First-principles data

DFT-r2SCAN predicts that Hf2PtS4Te2 (P3m1, trigonal) (remark: doubtful: it includes the strain energy of another functional's geometry) has a formation energy from the elements of -1.18 eV atom⁻¹.
r²SCAN+D3(BJ) predicts that C6N6O3 (P21) (+2.25% biaxial strain in the (001) plane, other dimensions held) (remark: doubtful) has a direction-averaged hole mass m_h (harmonic mean) of 6.609 m_e.
DFT-r2SCAN gives ordered Cd0.8Hg0.2S0.8Te0.2 (Cm, monoclinic) ((001) in-plane biaxial strain of +0.8%) a total energy per atom referenced to zero strain of 0.535 meV atom⁻¹ and an average in-plane stress (σ_xx + σ_yy)/2 (tensile > 0) of 0.463 GPa.
TASK gives Na2Li2ZrS2O2 (C2/m, monoclinic) a calculated E_g of 2.40 eV.
r²SCAN+D3(BJ) predicts that C3Cl3N3 (C2/c, monoclinic) (at 4 GPa) has an average volume per atom of 14.2 A^3/atom. Experiment gives C3Cl3N3 (Pmmn) at ambient pressure a volume of 21.63 Å³/atom (diffraction).
HSE06+BSE gives KLa2NbO6 (R3) (remark: doubtful) a lowest direct exciton binding energy of 1.265 eV, a lowest dipole-allowed exciton energy of 4.575 eV, a threshold energy for strong absorption (10 per micrometer) of 4.522 eV, a reflectance at 589 nm of 12.54 % and a RI at 589 nm of 2.096.
r²SCAN+D4 gives C2H6N10O2 (P-1) (-2% biaxial strain in the (001) plane) (remark: doubtful) a direction-averaged hole mass m_h (harmonic mean) of 3.910 m_e.
PET-OMat-S (machine-learned potential) predicts that HfPdAu (I4mm, tetragonal) has an elastic stiffness c44 of 68.07 GPa and a ν_VRH of 0.338.
MACE-MPA-0 (machine-learned potential) gives DyNi2Pb (Fm-3m, cubic) a formation energy from the elements of -0.26 eV atom⁻¹.
PBEsol+SOC predicts that ordered Ni3Al0.5Ga0.5Si2 (P6/mmm, hexagonal) has a DOS near E_F (about ±0.4 eV) of 0.357 states/eV per atom.
DFT-PBEsol gives monoclinic Ga2Se3 (uniaxially strained by +2% along [001], zero transverse strain) a conduction-band effective mass of 0.13 m_e.
DFT-PBEsol gives Ta3Si5Ge (C2, monoclinic) a formation energy from the elements of -0.53 eV atom⁻¹.